crystal; symmetry; case; method; remark; result; lab value
B1 CrN; -; -; DFT (PBE); "not the ground state; doubtful; without LO-TO splitting"; highest Γ-point phonon frequency 184 cm^-1; CrN (Fm-3m): highest zone-centre phonon 403 cm⁻¹ (film, 300 K, far-infrared ellipsometry)
D022 TaAl3; -; at 16 GPa; CHGNet 0.3.0 (machine-learned potential); -; cell volume per atom 14.4 Å³ per atom; TaAl3 (I4/mmm) at ambient pressure: volume 15.75 Å³/atom (293 K, diffraction)
rhombohedral MgS2; No. 166; initial space group R-3m; PET-MAD-S 1.6 (machine-learned potential); -; cell volume per atom 20.5 Å³ per atom; -
cubic Li2AuSn; No. 216; +1.2% isotropic strain within the (111) plane; PBEsol+D3(BJ); -; "density of states N(E) averaged over approximately E_F ± 0.2 eV 0.258 states/eV per atom; mean Fermi speed 10.35 10⁵ m/s"; -
tetragonal Ta5Ge3; No. 140; +1% isotropic strain within the (001) plane; DFT (r2SCAN); -; "density of states N(E) averaged over approximately E_F ± 0.4 eV 0.353 states/eV per atom; ΔE vs. the undeformed cell 3.875 meV atom⁻¹; average in-plane stress (tensile positive) 3.749 GPa"; -
wurtzite HgTe; -; initial space group Cmc21; MACE-MPA-0 (machine-learned potential); -; formation enthalpy -0.19 eV per atom; HgTe (F-43m): formation enthalpy -33.9 kJ/mol (298 K)
trigonal In2GaAlN4; No. 156; P3m1-ordered, unlike-pair fraction 10%; GFN1-xTB (tight binding); -; total energy with respect to the P3m1 configuration with 40% unlike-atom pairs 9.923 meV atom⁻¹; -
hexagonal HfCrN2; No. 174; -; DFT (PBE); -; cell volume per atom 11.0 Å³ per atom; -